Simulation summary

fcc calcium metal (Fm$\bar{3}$m) (-3% biaxial strain parallel to (001)) was studied in PBE+D3(BJ), where its density of states within about 0.2 eV of the Fermi energy equals 1.253 states/eV per atom, its ⟨v$_{F}$⟩ equals 3.478 10⁵ m/s, its direction-averaged Drude plasma frequency equals 3.851 eV, its Drude ħω_p (ab-plane component) equals 3.868 eV, its c-axis Drude plasma frequency equals 3.818 eV and its ρ$_{0λ}$ averaged over transport directions equals 12.44 10⁻¹⁶ Ω m².
GeO$_{2}$ (germanium(IV) oxide) (P4$_{2}$/mnm) (in the RuO$_{2}$ lattice) was studied in PBEsol, where its nearest-neighbor distance averaged over all atoms equals 1.937 angstrom and its average of the 6 shortest interatomic distances from the Ge site equals 1.960 angstrom.
Within PET-OMAD-S (machine-learned potential), SiSn (Imm2) is found to have a volume per atom of 28.3 A^3/atom.
Within LDA, KLiS (potassium lithium sulfide) (P4/nmm) is found to have a volume per atom of 19.9 A^3/atom.
Within PET-OMAD-S (machine-learned potential), antifluorite dimagnesium stannide (at a pressure of 1 GPa) is found to have a VRH shear modulus G of 22.52 GPa, a Young's modulus (Voigt–Reuss–Hill average) of 58.13 GPa, a C11 of 71.81 GPa, a C12 of 33.52 GPa, a C44 of 25.10 GPa and a Voigt-Reuss-Hill Poisson ratio ν$_{VRH}$ of 0.291. In the lab, Mg2Sn (Fm-3m) at ambient pressure shows a shear modulus of 34.2 GPa (Voigt average from measured stiffnesses), a C11 of 82 GPa, a C12 of 20.8 GPa and a C44 of 36.6 GPa (sound velocities).
HgZn$_{2}$SSe$_{2}$ (I$\bar{4}$m2) was studied in PBE+D4, where its electron effective mass m* equals 0.05 m_e.
Within vdW-DF-cx, ordered Sc$_{0.5}$In$_{0.5}$N (R3m) (at a pressure of 2.5 GPa) is found to have an electron effective mass m* of 0.21 m_e.
Within PET-OMAD-S (machine-learned potential), BaAlGeH (P3m1) is found to have a C44 of 39.52 GPa, a Voigt-Reuss-Hill Poisson ratio ν$_{VRH}$ of 0.198, a v$_{L}$ (polycrystal) of 4.446 km s⁻¹, a polycrystalline transverse sound velocity of 2.728 km s⁻¹ and an elastic Debye temperature θ$_{D}$ of 326.2 K.
Within PET-OMAD-S (machine-learned potential), SrAu2Si2 (I4/mmm) is found to have a bulk modulus B$_{0}$ of 93 GPa.
Nowotny–Juza LiMgAs was studied in r²SCAN+rVV10, where its formation energy from the elements equals -0.89 eV atom⁻¹.
antifluorite dipotassium hexachloroplatinate was studied in PET-OMat-S (machine-learned potential), where its volume per atom equals 27.9 A^3/atom. As measured, it has a volume of 25.78 Å³/atom (295 K, diffraction).
TiSi2C3 (P3m1) (-0.75% biaxial strain in the (0001) plane) was studied in PBEsol, where its energy relative to the unstrained structure equals 2.081 meV per atom and its average in-plane stress (tensile positive) equals -3.586 GPa.